{"formula": "Cs2 F6 In1 Rb1", "sg": "Fm-3m, no. 225", "case": "uniaxial strain ε = -4.5% along [111]", "xc": "PBE", "calculated band gap [eV]": 5.6}
{"formula": "Hf1 O8 Zr3", "sg": "P4/mmm, no. 123", "xc": "LDA", "hole mass (harmonic mean over directions) [m_e]": 0.745}
{"formula": "TiHfSi4", "sg": "F222", "xc": "MACE-MPA-0 (machine-learned potential)", "shear modulus (Hill average) [GPa]": 94.69, "Young's modulus (Hill average) [GPa]": 235.7}
{"formula": "Cl5 Cs3 Zn1", "sg": "I4/mcm, no. 140", "case": "uniaxial strain ε = +3% along [110]", "xc": "MACE-MPA-0+D3(BJ) (machine-learned potential)", "energy relative to the unstrained cell [meV/atom]": 1.343, "uniaxial stress, positive in tension [GPa]": 0.407}
{"formula": "c-TiS2", "xc": "GFN1-xTB (tight binding)", "volume [Å³ per atom]": 19, "experiment": "TiS2 (C2/m): volume 39.12 Å³/atom (diffraction)"}
{"formula": "Ba1 Ge2 Sr1 Zn2", "sg": "P-6m2, no. 187", "xc": "MACE-MPA-0 (machine-learned potential)", "energy of formation [eV per atom]": -0.5}
{"formula": "Ga2 S4 Zn1", "sg": "P-42m, no. 111", "xc": "PBEsol", "lowest optical phonon at the zone centre (negative if imaginary) [cm⁻¹]": 97.51, "mean electronic relative permittivity": 6.307, "long-wavelength refractive index (mean over directions)": 2.511, "birefringence (extraordinary less ordinary index)": -0.016}
{"formula": "Br1 Co1 Ni1 P1", "sg": "P3m1, no. 156", "xc": "revPBE", "mean Fermi velocity [10⁵ m/s]": 2.560, "largest spin moment on one atom [μB]": 1.959}
{"formula": "ZnHgSTe", "sg": "Pmm2", "case": "+1.5% shear strain between [100] and [001]", "xc": "LDA", "remark": "without LO-TO splitting", "top optical phonon [cm⁻¹]": 257}
{"formula": "O2 Si1", "sg": "Ima2, no. 46", "case": "uniaxial strain ε = -2% along [100]", "xc": "HSE06@PBE", "calculated band gap [eV]": 7.4, "experiment": "unstrained O2 Si1 (amorphous, fused silica): band gap 9.0 eV (298 K)"}
{"formula": "AuSbSn2", "sg": "P-3m1", "xc": "vdW-DF-cx", "volume [Å³ per atom]": 27}
{"formula": "Ag1 Mo3", "sg": "Pm-3m, no. 221", "xc": "PET-OMat-S (machine-learned potential)", "longitudinal speed of sound in a polycrystal [km/s]": 5.513, "transverse speed of sound in a polycrystal [km/s]": 2.831, "elastic Debye temperature [K]": 375.4}